Calculated properties

1. PdPt2I6 in P-1: HSE06 calculated band gap E_g 1.36 eV
2. CsCdAs in P4/nmm: HSEsol calculated band gap E_g 0.75 eV
3. Bi₂ZnTe₄ in R3m: r2SCAN+rVV10 calculated band gap E_g 0.66 eV
4. CsCoP in P4/nmm: r2SCAN calculated band gap E_g 0.00 eV
5. PON in I212121: HSE06 calculated band gap E_g 6.69 eV
6. chalcopyrite cadmium tin diarsenide in I4̄2d: PBE calculated band gap E_g 0.00 eV [measured: band gap = 0.26 eV (chalcopyrite, 0 K)]
7. AgCd2GaTe4 in I-42m: HSE06 calculated band gap E_g 1.34 eV
8. CaYCuS₃ in Cmcm: HSE06 calculated band gap E_g 2.23 eV
9. KTlPb₂S₃ in C2/m: HSE06 calculated band gap E_g 1.51 eV
10. KNbS2 in P63/mmc: PBE calculated band gap E_g 0.74 eV
11. BaTa2O6 in Pbam: r2SCAN calculated band gap E_g 3.47 eV [measured: BaTa2O6 (orthorhombic): band gap = 4.1 eV]
12. BiOI in I4/mmm: r2SCAN+rVV10 calculated band gap E_g 1.88 eV [measured: BiOI (matlockite, P4/nmm): band gap = 1.7 eV (approximate value)]
13. RbKNaSb in P-3m1: HSEsol calculated band gap E_g 0.90 eV
14. cadmium indium selenide in I4̄2m: r2SCAN+rVV10 calculated band gap E_g 1.27 eV [measured: CdIn2Se4 (P-42m): band gap = 1.55 eV (photocurrent spectral response in a photoelectrochemical cell)]
15. MgHgBr₄ in R3̄m: HSE06+D3 calculated band gap E_g 3.32 eV
16. CsSbS₂ in P2₁/c: HSE06 calculated band gap E_g 2.62 eV
17. Mg₂Cr₃O₈ in P6₃mc: r2SCAN+U calculated band gap E_g 0.58 eV
18. LiCuThSe₃ in Cmcm: HSE06 calculated band gap E_g 2.47 eV
19. LiNi₃Si₂O₈ in C2/m: HSE06 calculated band gap E_g 0.00 eV
20. GdHg₂ in P6/mmm: r2SCAN+rVV10 calculated band gap E_g 0.00 eV
21. PdBrCl in P21/c: G0W0 with spin-orbit coupling calculated band gap E_g 1.83 eV
22. Cs₂Ag₂ZrSe₄ in C222: HSEsol calculated band gap E_g 2.66 eV
23. SiAs in P-3m1: HSE06 calculated band gap E_g 0.96 eV [measured: SiAs (C2/m): band gap = 1.45 eV (powder, diffuse reflectance)]
24. La₂MgMnO₆ in Fm3̄m: r2SCAN+U calculated band gap E_g 3.08 eV
25. molybdic anhydride in P1̄: r2SCAN+rVV10 calculated band gap E_g 1.61 eV [measured: MoO3 (Pnma): band gap = 2.9 eV]
26. praseodymium cobaltate in R3̄c: r2SCAN+U (remark: 4f levels left out) calculated band gap E_g 1.69 eV
27. LuYTaVO₈ in C2: r2SCAN calculated band gap E_g 3.00 eV
28. ScNi₂BeZn₂ in P6/mmm: r2SCAN calculated band gap E_g 0.00 eV
29. PaRu₃B₂ in P6/mmm: r2SCAN calculated band gap E_g 0.00 eV
30. CsH2P3O9 in P1: DD-r2SCANH with spin-orbit coupling calculated band gap E_g 10.52 eV
31. Cs₂PdI₆ in I4/mmm: HSE06 calculated band gap E_g 0.97 eV
32. BaPbWO₅ in C2/m: HSE06 calculated band gap E_g 3.80 eV